{"compound": "cubic Fe-Ru-Pb compound Fe2RuPb(1 1 0) slab", "space_group": "Fm-3m", "system": "4.3 Å thick film", "method": "PBEsol", "degree of spin polarisation around EF [%]": -32.73, "largest atomic spin magnetic moment [Bohr magnetons]": 2.673}
{"compound": "In4Ga2As5Sb", "space_group": "P3m1", "system": "neutral Sb-on-Ga antisite (next to 4 As), 36-atom cell", "method": "PBE", "average displacement of first-nearest-neighbor atoms away from the defect site [Å]": 0.230, "largest host-atom relaxation distance [Å]": 0.294}
{"compound": "fluorite-type CoSi2", "space_group": "Fm-3m", "experiment": "volume 12.87 Å³/atom (diffraction)", "method": "LDA", "V/N [Å³ per atom]": 12.3}
{"compound": "orthorhombic HfZrTi2VN5", "space_group": "Imm2", "method": "PBEsol", "computed bandgap energy [eV]": 0.00}
{"compound": "BiAuO3", "space_group": "Ama2", "system": "(010) surface, 13.2 Å film", "method": "PBEsol", "mean nearest-neighbour (NN) spacing [Å]": 2.034, "slab thickness between the outermost nuclei [Å]": 10.91, "minimum atomic pair distance r_min [Å]": 1.941}
{"compound": "hexagonal Zr2AlN (zirconium aluminum nitride)", "space_group": "P6_3/mmc", "system": "neutral Al on the N site (AlN), 32-site supercell", "method": "PBEsol", "mean density of states in a window of roughly ±0.4 eV centred on EF [states/eV per atom]": 0.402}
{"compound": "PtPdSe4", "space_group": "P21/c", "method": "PBEsol", "lattice constant a [Å]": 7.809, "b-axis length [Å]": 5.729, "unit cell dimension c [Å]": 5.862, "density ρ [g/cm3]": 7.818, "mean nearest-neighbour (NN) spacing [Å]": 2.421, "cell angle beta (conventional cell) [degrees]": 90.77}
{"compound": "layered rock-salt NaInO2", "system": "+2.4% biaxial strain in the (0001) plane, indexed on the ordered cell", "experiment": "unstrained NaInO2 (rhombohedral delafossite, R-3m): a = 3.235 Å (hexagonal setting)", "method": "PBE", "lattice constant a [Å]": 3.365, "unit cell dimension c [Å]": 16.39}
{"compound": "orthorhombic Fe-Ir-In compound Fe3Ir4In", "space_group": "Pmmm", "method": "SevenNet-l3i5 (machine-learned potential)", "remark": "doubtful: it relaxed to a cell whose proportions differ from the given one's by over 8%", "V/N [Å³ per atom]": 14.3}
{"compound": "tetragonal Ba3ZrSnO7 (barium zirconium tin oxide)", "space_group": "I4mm", "system": "neutral Ba-site vacancy (VBa) (site 1 of 3), 24-site supercell", "method": "PBE", "net spin magnetization integrated over the cell [Bohr magnetons]": 2, "largest atomic spin magnetic moment [Bohr magnetons]": 0.251}
{"compound": "vacancy-ordered double perovskite Cs2TeCl6", "space_group": "Fm-3m", "system": "(111) surface, 18.7 Å film", "experiment": "bulk Cs2TeCl6 (Fm-3m): optical gap 3.15 eV (powder, 300 K, UV-vis absorption)", "method": "r2SCAN", "computed bandgap energy [eV]": 3.04}
{"compound": "trigonal HfSe2 (hafnium selenide)", "space_group": "P-3m1", "system": "In incorporated on the Hf sublattice (InHf), (0001)-oriented, in-plane biaxial strain of -1.5%, 1 of 9 sites doped", "method": "PBE+D3(BJ)", "substitutional energy [eV]": 3.59}
{"compound": "orthorhombic Ti2NF2Br", "space_group": "Pmmm", "method": "PBE", "mean density of states in a window of roughly ±0.4 eV centred on EF [states/eV per atom]": 0.389}
{"compound": "cubic Rb2SiF6(1 1 0) slab", "space_group": "Fm-3m", "system": "9.1 Å thick film", "method": "PBE", "computed bandgap energy [eV]": 6.36}
{"compound": "MgIr2Si", "space_group": "Fm-3m", "system": "neutral Mg-on-Si antisite, 32-atom cell, from the pure elements", "method": "PBEsol", "formation energy E_f [eV]": -0.45}
{"compound": "rhombohedral NiSnSb2 (nickel tin antimonide)", "space_group": "R3m", "method": "LDA", "V/N [Å³ per atom]": 26.9}
{"compound": "monoclinic Ga4SeS2Te3", "space_group": "Cm", "method": "LDA", "remark": "doubtful: it includes the strain energy of another functional's geometry", "mixing enthalpy with respect to Cm Ga4Se3Te3 and Cm Ga4S3Te3 [meV atom⁻¹]": 20.41}
{"compound": "CoRu3", "space_group": "Pm-3m", "method": "r2SCAN", "remark": "doubtful: it includes the strain energy of another functional's geometry", "enthalpy of mixing ΔH_mix with respect to pure Fm-3m cobalt and Fm-3m ruthenium [meV atom⁻¹]": 141.9}
{"compound": "tetragonal BPS4(1 0 0) slab", "space_group": "I-4", "system": "7.9 Å thick film", "method": "r2SCAN", "surface energy γ [J/m²]": 0.65}
{"compound": "Ti2C", "space_group": "I41/amd", "method": "PBE", "mean density of states in a window of roughly ±0.4 eV centred on EF [states/eV per atom]": 0.738}
{"compound": "monoclinic YSc4N5 (yttrium scandium nitride)", "space_group": "C2/m", "system": "(1 0 0) face, 18.8 Å thick film", "method": "PBE", "mean nearest-neighbour (NN) spacing [Å]": 2.175, "slab thickness between the outermost nuclei [Å]": 17.30, "minimum atomic pair distance r_min [Å]": 2.016}
{"compound": "Sr2CaF6", "space_group": "P-3m1", "system": "neutral Sr-on-Ca antisite, 36-atom cell", "method": "LDA", "average displacement of first-nearest-neighbor atoms away from the defect site [Å]": 0.079, "largest host-atom relaxation distance [Å]": 0.106}
{"compound": "rhombohedral MnSe (manganese selenide)", "space_group": "R-3m", "experiment": "MnSe (NaCl type, Fm-3m): band gap 2.5 eV", "method": "PBE", "computed largest energy gap near the Fermi level [eV]": 0.600, "computed HOMO-LUMO gap [eV]": 0.600}
{"compound": "Heusler LiPd2Ga(1 1 0) slab", "space_group": "Fm-3m", "system": "10.5 Å thick film", "method": "r2SCAN", "remark": "doubtful: it includes the strain energy of another functional's geometry", "surface energy γ [J/m²]": 1.13}